1. MnCo2Al [Fm-3m], Cu substituting for Mn, 1 in 8: LDA D(E) averaged from about 0.4 eV below to about 0.4 eV above EF 0.833 states/eV per atom, spin polarization around the Fermi energy 46.89 %, total spin magnetic moment of the cell 29 μB, largest local magnetic moment (spin contribution) 2.577 μB
2. Pb5SnTe6 [C2/m, no. 12], (010) surface plane, d_slab = 20.4 Å: PBEsol electron affinity (EA) 4.1 eV
3. MoPdSe6Zr [Cm, no. 8]: r2SCAN (remark: doubtful: it includes the strain energy of another functional's geometry) formation enthalpy -0.8 eV/atom
4. Cu2MgS2Se2Si [C2, no. 5], nitrogen atom occupying a sulfur lattice site, 1 out of 8: r2SCAN substitutional energy 1.6 eV
5. ordered BaAl2Si1.5Ge0.5 [C222, no. 21], antimony atom occupying a silicon lattice site (5-fold site), 1 out of 9: HSE06 D(E) averaged from about 0.4 eV below to about 0.4 eV above EF 0.294 states/eV per atom
6. AlC4HfTa2 [P1, no. 1]: MACE-MPA-0 (machine-learned potential) volume 11 A^3/atom
7. AlN7Sc6 [R-3m, no. 166]: HSE06 calculated largest energy gap near the Fermi level 1.054 eV, calculated HOMO-LUMO energy gap ΔEHL 1.054 eV
8. LaAuAl [Imm2]: PET-MAD-S 1.6 (machine-learned potential) volume 24 A^3/atom
9. ordered In0.5Ga0.5P0.75As0.25 [P3m1, no. 156], (11-20) surface plane, d_slab = 10.1 Å: HSE06 calculated minimum direct band gap 1.940 eV
10. NbPdSi [P-62m, no. 189], (10-10) surface plane, d_slab = 14.8 Å: r²SCAN+rVV10 WF 4.5 eV
11. SnGeSe4 [P21/m], sheet, 1 layer: r²SCAN+D3(BJ) electron affinity (EA) 5.6 eV
12. Cu2HgS4Sn [I-42m, no. 121], tellurium atom occupying a tin lattice site, 1 out of 5: PBEsol0 calculated largest energy gap near the Fermi level 1.600 eV, calculated HOMO-LUMO energy gap ΔEHL 1.600 eV; vs measured: undoped Cu2HgS4Sn (I-42m): band gap = 0.9 eV (powder, diffuse reflectance)
13. Cs3H5Pd [P4/mbm, no. 127], neutral cesium vacancy (10-fold site), 36-atom supercell, elemental reference states: LDA (remark: doubtful: it includes the strain energy of another functional's geometry) formation energy E_f 3.1 eV
14. Ba5SrTiO8 [Immm]: HSE06 Ba–neighbour distance averaged over the 6 closest atoms 2.686 Å
15. Pt5SSe3 [P1, no. 1]: GFN1-xTB (tight binding) (remark: doubtful: it includes the strain energy of another functional's geometry) energy relative to the composition-weighted average of Pt5Se4 and Pt5S4 in their P21/c forms -0.546 meV per atom
16. Co5CuGa4 [P4/mmm, no. 123], (110) surface plane, d_slab = 6.0 Å: r2SCAN (remark: doubtful) WF 4.8 eV
17. CsCuF3 [P4/mbm, no. 127], (101) surface plane, d_slab = 6.7 Å: r2SCAN surface energy σ 0.4 J/m2
18. ordered In2S1.5Se1.5 [Cm, no. 8], neutral indium vacancy (site 1 of 4), 30-atom supercell, elemental reference states: r²SCAN+D4 (remark: doubtful: it includes the strain energy of another functional's geometry) formation energy E_f 4.1 eV
19. NiO3Si [C2/c, no. 15], (001) surface plane, d_slab = 7.3 Å: PBEsol (remark: doubtful: the cells may differ in a second way, such as a distortion that only some of them made, so their differences needn't come from the stated change) surface energy σ 1.2 J/m2
20. L12 AlCu3: SevenNet-l3i5 (machine-learned potential) volume 12 A^3/atom
21. AgAu6Sn8 [R-3, no. 148], (10-11) surface plane, d_slab = 13.1 Å: PBEsol (remark: doubtful) D(E) averaged from about 0.2 eV below to about 0.2 eV above EF 0.393 states/eV per atom
22. 2H-WS2 [P63/mmc], Mg substituting for W, 1 in 8: HSE06+D3(BJ) (remark: doubtful: the moment doesn't fit the electron count, so bands are partly filled on this k-mesh) calculated HOMO-LUMO energy gap ΔEHL 0.000 eV, total spin magnetic moment of the cell 1 μB, largest local magnetic moment (spin contribution) 0.258 μB
23. CuGa2LaMg [I-4m2, no. 119], (100) surface plane, d_slab = 4.3 Å: PET-OMAD-S (machine-learned potential) surface energy σ 0.9 J/m2
24. InNSc2V [P4/mmm, no. 123], neutral indium vacancy, 30-atom simulation cell: r2SCAN average displacement of first-nearest-neighbor atoms away from the defect site -0.049 Å, greatest distance moved by any host atom 0.089 Å
25. B2 AlCo [Pm-3m, no. 221]: LDA (VWN) D(E) averaged from about 0.4 eV below to about 0.4 eV above EF 0.502 states/eV per atom
26. AlCl3, Sn substituting for Al in a sheet, 1 in 8: HSE06 calculated largest energy gap near the Fermi level 3.326 eV, calculated HOMO-LUMO energy gap ΔEHL 1.087 eV, total spin magnetic moment of the cell 1 μB, largest local magnetic moment (spin contribution) 0.373 μB
27. B2BaIr2 [I4/mmm, no. 139], neutral boron vacancy, 25-atom simulation cell: BLYP D(E) averaged from about 0.4 eV below to about 0.4 eV above EF 0.389 states/eV per atom
28. MgGa12 [Im-3], (001) surface, 7.7 Å film: HSE06 WF 4.0 eV
29. MgSiTe4Tl2 [I-42m, no. 121]: r2SCAN volume 32 A^3/atom
30. Pb4SSe4Sn [C2/m, no. 12], (010) surface plane, d_slab = 4.3 Å: HISS calculated minimum direct band gap 2.186 eV
31. AlFe2Pd8 [C2/m, no. 12]: LDA D(E) averaged from about 0.4 eV below to about 0.4 eV above EF 0.750 states/eV per atom, spin polarization around the Fermi energy -45.43 %, largest local magnetic moment (spin contribution) 3.218 μB
32. Ti2Ag [I4/mmm]: HSE06 calculated band gap 0.0 eV